DFT results

Compound; Symmetry; System; Method; Remark; Result; experimental value
WSeTe; P-6m2; -; revTPSS; doubtful: it includes the strain energy of another functional's geometry; ΔH_f -0.30 eV/atom; -
monoclinic AlGa5N6; Cm, monoclinic; -; SCAN; doubtful: it includes the strain energy of another functional's geometry; ΔH_f -0.74 eV/atom; -
Tl3SbS3; R3m; +2.25% shear strain between [0001] and [1-100]; r2SCAN meta-GGA; -; orientationally averaged effective hole mass (harmonic average) 0.381 m_e; unstrained Tl3SbS3 (R3m): hole mass = 0.196 m_e (light holes, 10 K, from exciton line shapes in wavelength-modulated reflection)
tetragonal Ba2MnCdO4; P4/mmm, tetragonal; (001)-plane biaxial strain: +2.4%; DFT (PBE); -; magnetic moment 0.00 μB/atom; -
orthorhombic TiCu; Pmma, orthorhombic; -; LAK; -; theoretical bandgap 0.00 eV; -
trigonal Hg2SbBr; P3m1, trigonal; in the Hg2BiBr lattice; PBEsol+D3(BJ); -; "density of states within about 0.2 eV of the Fermi energy 0.426 states/eV per atom; mean carrier speed at the Fermi energy 6.184 10⁵ m/s"; -
hexagonal SbTaS2Se2; P-6m2, hexagonal; -; vdW-DF-C09; -; density of states within about 0.2 eV of the Fermi energy 0.607 states/eV per atom; -
trigonal In6PAs4Sb; P3m1, trigonal; uniaxial [0001] strain of +2.4%; DFT-LDA; -; theoretical bandgap 0.00 eV; -
cubic SrSnCrNbO6; F-43m, cubic; -; DFT (PBE); not the ground state; largest atomic spin magnetic moment 2.651 μB; -
rhombohedral Sc3In2N5; R-3m, rhombohedral; at 8 GPa; PET-OMat-S (machine-learned potential); -; V/N 11.6 Å³ per atom; -
monoclinic SnGe6SeTe6; Cm, monoclinic; uniaxial [100] strain of +4.5%, laterally clamped; DFT (PBE); -; "⟨d_NN⟩ 2.815 Å; min. Te–1NN distance 2.831 Å; longest center-to-vertex distance in the Te coordination polyhedron 3.495 Å"; -
Mg2GeO2Te2; Cm; -; PBE+D3(BJ); -; density of states within about 0.4 eV of the Fermi energy 0.096 states/eV per atom; -
tetragonal ScCu2PS2; I4/mmm, tetragonal; uniaxial [100] strain of -1%; PET-OMAD-S (machine-learned potential); -; V/N 17.7 Å³ per atom; -
rhombohedral ZrMoCN; R3m, rhombohedral; -; DFT (PBE); -; ΔH_f -0.74 eV/atom; -
CdI2-type SnSe2; -; -; DFT-LDA; -; theoretical bandgap 0.16 eV; band gap = 1.0 eV
orthorhombic TiZr4N5; Immm, orthorhombic; -; vdW-DF-cx; -; theoretical bandgap 0.00 eV; -